HoPt2 (Fd-3m): calculated and measured properties

### Volume
| source | value | notes |
|---|---|---|
| r2SCAN0 | 18.09 Å³/atom | calculated |
| DFT (r2SCAN) | 18.39 Å³/atom | calculated |
| hybrid DFT (HSE06) | 18.33 Å³/atom | calculated |
| PBE+D3 | 18.22 Å³/atom | calculated |
| DFT (PBE) | 18.81 Å³/atom | calculated |
| LAK | 19.05 Å³/atom | calculated |
| PBE0 | 18.32 Å³/atom | calculated |
| revPBE+D3 | 17.99 Å³/atom | calculated |
| revTPSS | 18.13 Å³/atom | calculated |
| r2SCANh | 18.24 Å³/atom | calculated |
| optB86b-vdW | 18.4 Å³/atom | calculated |
| DFT-LDA | 17.64 Å³/atom | calculated |
| DFT (PBEsol) | 18.05 Å³/atom | calculated |
| r2SCAN+D3 | 18.13 Å³/atom | calculated |
| measured | 18.23 Å³/atom | diffraction |

### Lattice constant a
| source | value | notes |
|---|---|---|
| revPBE+D3 | 7.557 Å | calculated |
| r2SCAN0 | 7.572 Å | calculated |
| DFT-LDA | 7.509 Å | calculated |
| DFT (r2SCAN) | 7.614 Å | calculated |
| RPBE | 7.725 Å | calculated |
| r2SCAN+rVV10 | 7.582 Å | calculated |
| PBE0 | 7.605 Å | calculated |
| vdW-DF2 | 7.892 Å | calculated |
| DFT (PBEsol) | 7.567 Å | calculated |
| rVV10 | 7.745 Å | calculated |
| hybrid DFT (HSE06) | 7.605 Å | calculated |
| vdW-DF3-opt2 | 7.612 Å | calculated |
| DFT (PBE) | 7.671 Å | calculated |
| HSEsol | 7.54 Å | calculated |
| measured | 7.586 Å | diffraction |
| measured | 7.591 Å | diffraction |